Within r²SCAN, cubic CdPtLi2 (F-43m, cubic) (remark: without LO-TO splitting) is found to have a highest phonon wavenumber at q = 0 (without LO–TO splitting) of 361 cm⁻¹.

cubic FeZrPb2O6 (Fm-3m, cubic) was studied in PET-OMat-S (machine-learned potential) (remark: without LO-TO splitting), where its highest phonon wavenumber at q = 0 (without LO–TO splitting) equals 680 cm⁻¹.

hexagonal BaSi2 (P6/mmm, hexagonal) (at 2 GPa) was studied in RPBE (remark: without LO-TO splitting), where its highest phonon wavenumber at q = 0 (without LO–TO splitting) equals 396 cm⁻¹. When BaSi2 (orthorhombic, Pnma) is measured, the highest zone-centre phonon is 486 cm⁻¹ (film, Raman microscopy).

monoclinic Sn4Au2NiCo (C2/m, monoclinic) was studied in SevenNet-l3i5 (machine-learned potential) (remark: without LO-TO splitting), where its highest phonon wavenumber at q = 0 (without LO–TO splitting) equals 199 cm⁻¹.

Within GGA-PBE, zinc blende ScN (remark: without LO-TO splitting) is found to have a highest phonon wavenumber at q = 0 (without LO–TO splitting) of 483 cm⁻¹. In the lab, ScN (Fm-3m) shows a highest zone-centre phonon of 340.7 cm⁻¹ (film, spectroscopic ellipsometry).

trigonal Al3P2As (P3m1, trigonal) was studied in DFT-LDA (remark: without LO-TO splitting), where its highest phonon wavenumber at q = 0 (without LO–TO splitting) equals 440 cm⁻¹.

rhombohedral NiCoGe4 (R-3m, rhombohedral) was studied in PET-OMat-S (machine-learned potential) (remark: without LO-TO splitting), where its highest phonon wavenumber at q = 0 (without LO–TO splitting) equals 231 cm⁻¹.

hexagonal AlN (P63/mmc, hexagonal) (+0.75% uniaxial strain along [11-20]) was studied in PBEsol+D3 (remark: without LO-TO splitting), where its highest phonon wavenumber at q = 0 (without LO–TO splitting) equals 794 cm⁻¹. Measurements on AlN (F-43m) find a highest zone-centre phonon of 646 cm⁻¹ (film, infrared spectroscopic ellipsometry).